Simulation summary

Within r2SCAN meta-GGA, iron thiogallate (FeGa₂S₄) [No. 82] is found to have a band gap pressure coefficient of -12.2 meV/GPa, a calculated band gap volume deformation potential of 0.58 eV, a calculated aV (lowest direct gap) of 0.48 eV, a logarithmic volume derivative of the magnetic moment of 0.05 and an incompressibility K of 47.8 GPa. Cl₆KTi₂ [No. 12] was studied in r²SCAN+U+rVV10, where its band gap pressure coefficient equals 31.8 meV/GPa, its calculated band gap volume deformation potential equals -0.68 eV, its calculated aV (lowest direct gap) equals -0.55 eV, its logarithmic volume derivative of the magnetic moment equals 0.03 and its incompressibility K equals 21.3 GPa. In the lab, Cu2O(SeO3) (cubic, P213) shows a bulk modulus of 74.8 GPa (quoted from earlier high-pressure experiment). Within r2SCAN meta-GGA, Cu2O(SeO3) [P21/c] is found to have a band gap pressure coefficient of -2.0 meV/GPa, a calculated band gap volume deformation potential of 0.11 eV, a calculated aV (lowest direct gap) of 0.38 eV, a logarithmic volume derivative of the magnetic moment of 0.05 and an incompressibility K of 58.0 GPa. CrO₆VW [No. 163] was studied in r²SCAN+U, where its band gap pressure coefficient equals -18.2 meV/GPa, its calculated band gap volume deformation potential equals 3.63 eV, its calculated aV (lowest direct gap) equals 2.88 eV, its logarithmic volume derivative of the magnetic moment equals 0.12 and its incompressibility K equals 199 GPa. Within r²SCAN+rVV10, C₆H₈CdI₂N₄ [No. 15] is found to have a band gap pressure coefficient of -58.0 meV/GPa, a calculated band gap volume deformation potential of 0.77 eV, a calculated aV (lowest direct gap) of -1.58 eV and an incompressibility K of 13.2 GPa. Within r2SCAN meta-GGA, Ba3MoN4 [Pbca] is found to have a band gap pressure coefficient of 9.8 meV/GPa, a calculated band gap volume deformation potential of -0.47 eV, a calculated aV (lowest direct gap) of -0.54 eV and an incompressibility K of 48.1 GPa. C₄H₉Cl₃Sn [No. 11] was studied in r²SCAN+rVV10, where its band gap pressure coefficient equals -72.5 meV/GPa, its calculated band gap volume deformation potential equals 0.68 eV, its calculated aV (lowest direct gap) equals 0.56 eV and its incompressibility K equals 9.3 GPa. HILi₂O [No. 62] was studied in r2SCAN meta-GGA, where its band gap pressure coefficient equals 189 meV/GPa, its calculated band gap volume deformation potential equals -3.06 eV, its calculated aV (lowest direct gap) equals -3.17 eV and its incompressibility K equals 16.2 GPa. Ba2Zn2P2O [C2/m] was studied in r2SCAN meta-GGA, where its band gap pressure coefficient equals -14.8 meV/GPa, its calculated band gap volume deformation potential equals 0.90 eV, its calculated aV (lowest direct gap) equals 0.29 eV and its incompressibility K equals 60.4 GPa. Ag₂Te₃Zr [No. 12] was studied in r²SCAN+rVV10, where its band gap pressure coefficient equals -60.0 meV/GPa, its calculated band gap volume deformation potential equals 2.37 eV, its calculated aV (lowest direct gap) equals 1.54 eV and its incompressibility K equals 39.5 GPa. (H3O)Cl·H2O [P21/c] was studied in r²SCAN+rVV10, where its band gap pressure coefficient equals 130 meV/GPa, its calculated band gap volume deformation potential equals -2.51 eV, its calculated aV (lowest direct gap) equals -2.51 eV and its incompressibility K equals 19.3 GPa. Within r2SCAN meta-GGA, beta-copper tetraborate is found to have a band gap pressure coefficient of 3.7 meV/GPa, a calculated band gap volume deformation potential of -0.79 eV, a calculated aV (lowest direct gap) of -0.12 eV, a logarithmic volume derivative of the magnetic moment of -0.02 and an incompressibility K of 215 GPa. AsInO₃ [No. 160] was studied in r2SCAN meta-GGA, where its band gap pressure coefficient equals 121 meV/GPa, its calculated band gap volume deformation potential equals -9.80 eV, its calculated aV (lowest direct gap) equals -11.5 eV and its incompressibility K equals 81.2 GPa. AlBa₅Ir₂O₁₁ [No. 62] was studied in r2SCAN meta-GGA, where its band gap pressure coefficient equals -0.5 meV/GPa, its calculated band gap volume deformation potential equals 0.04 eV, its calculated aV (lowest direct gap) equals -0.04 eV, its logarithmic volume derivative of the magnetic moment equals 0.99 and its incompressibility K equals 89.0 GPa. Within r2SCAN meta-GGA, Ca2ZrTiGe2O10 [P-1] is found to have a band gap pressure coefficient of 26.1 meV/GPa, a calculated band gap volume deformation potential of -2.93 eV, a calculated aV (lowest direct gap) of -3.05 eV and an incompressibility K of 112 GPa. CsFeBr4 [Pnma] was studied in r²SCAN+U+rVV10, where its band gap pressure coefficient equals -62.2 meV/GPa, its calculated band gap volume deformation potential equals 0.72 eV, its calculated aV (lowest direct gap) equals 0.96 eV, its logarithmic volume derivative of the magnetic moment equals 0.05 and its incompressibility K equals 11.6 GPa. Within r²SCAN+U, Cs2Mn(SO4)2·6H2O [P21/c] is found to have a band gap pressure coefficient of -0.3 meV/GPa, a calculated band gap volume deformation potential of 0.01 eV, a calculated aV (lowest direct gap) of -0.11 eV, a logarithmic volume derivative of the magnetic moment of 0.00 and an incompressibility K of 24.9 GPa. gamagarite (Ba₂FeHO₉V₂) was studied in r²SCAN+U, where its band gap pressure coefficient equals 4.1 meV/GPa, its calculated band gap volume deformation potential equals -0.33 eV, its logarithmic volume derivative of the magnetic moment equals 0.07 and its incompressibility K equals 80.9 GPa. Aurivillius-phase Bi₂O₉W₂ [No. 60] was studied in r2SCAN meta-GGA, where its band gap pressure coefficient equals -59.3 meV/GPa, its calculated band gap volume deformation potential equals 4.04 eV, its calculated aV (lowest direct gap) equals 3.58 eV and its incompressibility K equals 68.1 GPa. Rb2B12H12 [Fm-3] was studied in r2SCAN meta-GGA, where its band gap pressure coefficient equals 147 meV/GPa, its calculated band gap volume deformation potential equals -1.77 eV, its calculated aV (lowest direct gap) equals -2.38 eV and its incompressibility K equals 12.1 GPa. K₂Pt [No. 225] was studied in r2SCAN meta-GGA, where its band gap pressure coefficient equals 111 meV/GPa, its calculated band gap volume deformation potential equals -1.89 eV, its calculated aV (lowest direct gap) equals -1.83 eV and its incompressibility K equals 17.0 GPa. Within r2SCAN meta-GGA, Cl₃Cu₃O₃Te [No. 2] is found to have a band gap pressure coefficient of 35.4 meV/GPa, a calculated band gap volume deformation potential of -1.12 eV, a calculated aV (lowest direct gap) of -1.09 eV, a logarithmic volume derivative of the magnetic moment of 0.07 and an incompressibility K of 31.7 GPa. Within r2SCAN meta-GGA, Cs3Gd(PO4)2 [P21] is found to have a band gap pressure coefficient of 69.9 meV/GPa, a calculated band gap volume deformation potential of -2.77 eV, a calculated aV (lowest direct gap) of -2.86 eV, a logarithmic volume derivative of the magnetic moment of 0.00 and an incompressibility K of 39.7 GPa. BiLa₂O₅ [No. 5] was studied in r2SCAN meta-GGA, where its band gap pressure coefficient equals 22.1 meV/GPa, its calculated band gap volume deformation potential equals -2.02 eV, its calculated aV (lowest direct gap) equals -3.08 eV and its incompressibility K equals 91.6 GPa. Within r2SCAN meta-GGA, InNbNi [No. 216] is found to have a band gap pressure coefficient of -2.3 meV/GPa, a calculated band gap volume deformation potential of 0.34 eV, a calculated aV (lowest direct gap) of 0.34 eV and an incompressibility K of 149 GPa. Within r2SCAN meta-GGA, O₄Sr₅ [No. 87] is found to have a band gap pressure coefficient of -52.5 meV/GPa, a calculated band gap volume deformation potential of 3.52 eV, a calculated aV (lowest direct gap) of 0.43 eV and an incompressibility K of 66.9 GPa. ZnCr2GeO6 [R3] was studied in r²SCAN+U, where its band gap pressure coefficient equals 14.2 meV/GPa, its calculated band gap volume deformation potential equals -3.09 eV, its calculated aV (lowest direct gap) equals -3.14 eV, its logarithmic volume derivative of the magnetic moment equals 0.16 and its incompressibility K equals 217 GPa. As measured, CaF2 (Fm-3m) has a bulk modulus of 82 GPa (fluorite, Brillouin scattering). Within r2SCAN meta-GGA, cubic calcium fluoride is found to have a band gap pressure coefficient of 67.1 meV/GPa, a calculated band gap volume deformation potential of -6.01 eV, a calculated aV (lowest direct gap) of -6.19 eV and an incompressibility K of 89.6 GPa. Ba2HfSnO6 [Fm-3m] was studied in r2SCAN meta-GGA, where its band gap pressure coefficient equals 82.1 meV/GPa, its calculated band gap volume deformation potential equals -13.6 eV, its calculated aV (lowest direct gap) equals -13.6 eV and its incompressibility K equals 166 GPa. Within r2SCAN meta-GGA, BaCaSn2O6 [Pmn21] is found to have a band gap pressure coefficient of 64.0 meV/GPa, a calculated band gap volume deformation potential of -10.0 eV, a calculated aV (lowest direct gap) of -10.2 eV and an incompressibility K of 157 GPa. When SrSiO3 (Pm-3m) is measured, the bulk modulus is 211 GPa (diamond-anvil cell P-V data). strontium metasilicate (SrSiO₃) [No. 33] was studied in r2SCAN meta-GGA, where its band gap pressure coefficient equals 72.5 meV/GPa, its calculated band gap volume deformation potential equals -4.49 eV, its calculated aV (lowest direct gap) equals -4.49 eV and its incompressibility K equals 61.9 GPa. Within r2SCAN meta-GGA, half-Heusler GePtTi [No. 216] is found to have a band gap pressure coefficient of 5.1 meV/GPa, a calculated band gap volume deformation potential of -0.85 eV, a calculated aV (lowest direct gap) of -2.39 eV and an incompressibility K of 167 GPa.